DFT results

rubidium hexafluoroantimonate (RbSbF6) (space group R-3), under biaxial strain of +1.2% in the (10-10) plane; PBE0@PBE; calculated minimum direct energy gap 8.256 eV
MgZn3O4 (space group R-3m); hybrid DFT (HSE06); calculated minimum direct energy gap 3.210 eV [measured: Mg0.25Zn0.75O (alloy, wurtzite, P63mc): band gap = 3.8 eV (film, 300 K, optical absorption)]
Ge5Si3 (space group P3m1), uniaxial [0001] strain of -1.2%; GW (G₀W₀@PBE) (remark: doubtful: the step to a band edge, which was taken from another method's bands, may not hold here); calculated minimum direct energy gap 0.785 eV
Sc4InN5 (space group R-3m); rSCAN; calculated minimum direct energy gap 1.790 eV
RbCs4F3Br2 (space group P4/mmm); HSE06@PBE; calculated minimum direct energy gap 5.281 eV
CdI2-type hafnium disulphide, under biaxial strain of +3% in the (0001) plane; PBE0; calculated minimum direct energy gap 3.250 eV
InPS4 (space group I-4), (001) plane strained biaxially by +2%, remaining dimensions unchanged; DFT-LDA; calculated minimum direct energy gap 2.346 eV [measured: unstrained InPS4 (I-4): band gap = 3.44 eV]
corundum-type indium sesquioxide (space group R-3c), under biaxial strain of -1.6% in the (0001) plane; HSE06@PBE; calculated minimum direct energy gap 2.739 eV [measured: unstrained In2O3 (cubic bixbyite, Ia-3): band gap = 2.9 eV]